compound; space group; system; method; atomic volume [Å³ per atom]; experiment
BaCu₂S₂; I4/mmm; -; r2SCAN; 19.1; BaCu2S2 (Pnma): volume = 19.67 Å³/atom (diffraction)
zinc-blende ZnTe; -; -1.5% equibiaxial strain in (001); PBEsol; 27.5; unstrained ZnTe (F-43m): volume = 28.22 Å³/atom (diffraction)